Formula	Space group	Case	Method	Remark	Result	experiment
Ti3TaO8	P2/m	at the lattice parameters of Ti3VO8	LDA	-	magnetic moment 0.0 μB per atom	-
cubic BaZrO3	Pm-3m	-	GGA-PBEsol	without LO-TO splitting	highest Γ-point phonon frequency 500 cm^-1	highest zone-centre phonon 516 cm⁻¹ (cubic perovskite, single crystal, infrared reflectivity with Kramers-Kronig analysis)
CoAu2Cu	C2/m	(100) in-plane biaxial strain of +2%	GGA-PBEsol	-	average volume per atom 15 A^3/atom	-
Cr2SeTe	Amm2	-	r²SCAN	-	electronic density of states near the Fermi level (within about 0.4 eV) 0.565 states/eV per atom; maximum local spin moment 3.640 μB	-
PbSiN2	P3m1	-	PBE+D3(BJ)	-	lowest zone-centre optic mode frequency (negative when imaginary) 120.0 cm^-1	-
Cr6MoO12	R-3	-	PBE+U	-	magnetic moment 0.9 μB per atom	-
WSe3	Pm-3m	-	PET-OMAD-S (machine-learned potential)	-	average volume per atom 29 A^3/atom	-
Sc6Y2CN	Fm-3m	-	GGA-PBE	-	ΔHf -0.3 eV/atom	-
Ca2Co7P4	Pmn2_1	-	GGA-PBE	-	ΔHf -0.7 eV/atom	-
YSc3In3N7	I4mm	-	GGA-PBE	doubtful: the gap is so narrow that the bands may be inverted	directional harmonic mean hole mass ⟨1/mh*⟩⁻¹ 0.367 m₀	-
Mo2SSe3	P-3m1	-	LDA	-	directional harmonic mean hole mass ⟨1/mh*⟩⁻¹ 1.026 m₀	-
SnSiSe4	Cmmm	-	MACE-MPA-0 (machine-learned potential)	-	lowest zone-centre optic mode frequency (negative when imaginary) -58.60 cm^-1	-
In2GaP3	P3m1	-	HSE06	-	theoretical Eg 1.4 eV	-
MoW3Se8	-	two-dimensional crystal, under an in-plane biaxial strain of +3%	r²SCAN	-	strain energy 25.26 meV per atom; average in-plane stress σ2D (+ tensile, − compressive) 4.082 N/m	-
SnHfSi2O8	Pmmm	-	GGA-PBE	-	theoretical Eg 1.7 eV	-
fcc Co	-	-	GGA-PBE	doubtful	density 8.990 g/cm3; mean nearest-neighbour distance 2.488 Å; ⟨d⟩ from the Co site to its 12 NNs 2.488 Å	density 8.8 g/cm³ (fcc, 298 K)
beta-InGaO3	-	(001) in-plane biaxial strain of -3%	GGA-PBEsol	-	a 12.61 Å; cell length b 3.136 Å; lattice constant c 6.166 Å; density 6.474 g/cm3; mean nearest-neighbour distance 1.895 Å; minimum first-shell distance around O 1.827 Å	-
Pt2Si3	P6_3/mmc	(0001) in-plane biaxial strain of +2.4%	r²SCAN	-	electronic density of states near the Fermi level (within about 0.2 eV) 0.264 states/eV per atom; strain energy 19.39 meV per atom; mean in-plane normal stress in the tension-positive convention 7.813 GPa	-
TiCoAl2	P4/mmm	-	EAM (force field)	-	compression modulus 110 GPa	-
ScInN2	R-3m	+3% [1-100] uniaxial strain	GGA-PBE	-	average lateral strain -0.637 %	-
GaAlPSb	P3m1	under +3.38% shear between [1-100] and [0001]	GGA-PBEsol	-	strain energy 2.379 meV per atom; τ 0.915 GPa	-
KF	Fm-3m	-	HSE03	-	theoretical Eg 7.7 eV	band gap 11.0 eV (NaCl structure, approximate value)
Ga2SeS	P3m1	uniaxial ε_[11-20] = +2%, ε⊥ = 0	PBE+D3(BJ)	-	theoretical Eg 0.8 eV	-
In2GaAlS6	P-6m2	-	PBE0@PBE	-	theoretical minimum direct band gap 1.996 eV	-
Ta3Nb3AsP5	Cm	-1.2% [001] uniaxial strain	GGA-PBEsol	-	strain energy 1.838 meV per atom; uniaxial normal stress (compression negative) -2.954 GPa	-
Ga5AlP6	R3	-	r2SCAN+rVV10	-	directional harmonic mean hole mass ⟨1/mh*⟩⁻¹ 0.308 m₀	-
HfO2	Pca21	-	LDA	-	theoretical Eg 4.3 eV	HfO2 (phase not stated): band gap 5.5 eV (approximate)
Ti2ZrN3	I4/mmm	-	GGA-PBEsol	-	electronic density of states near the Fermi level (within about 0.2 eV) 0.373 states/eV per atom	-
ZrSnS4	-	two-dimensional crystal, under an in-plane biaxial strain of +1%	GGA-PBEsol	-	theoretical minimum direct band gap 0.624 eV	-
SiGe	P-6m2	pressurized to 0.5 GPa	HSE06	-	theoretical minimum direct band gap 0.849 eV	-
InBNSb	R3m	+1.5% [11-20] uniaxial strain	SevenNet-l3i5 (machine-learned potential)	-	average volume per atom 19 A^3/atom	-
Au3Cu3Sn5In	P3m1	-	r²SCAN	-	average volume per atom 21 A^3/atom	-